{"compound": "triclinic NaCa4As3", "space_group": "P1, No. 1", "method": "HSE", "theoretical band gap [eV]": 1.33}
{"compound": "LiTl2GaF6", "space_group": "Fm-3m", "method": "HSE", "theoretical band gap [eV]": 5.46}
{"compound": "rock-salt indium monotelluride", "lab value": "InTe (I4/mcm): band gap = 0.22 eV (polycrystal, optical absorption)", "method": "r2SCAN+rVV10", "theoretical band gap [eV]": 0.00}
{"compound": "K2NaAlF6", "space_group": "Fm-3m", "method": "DD-r2SCANH", "theoretical band gap [eV]": 13.70}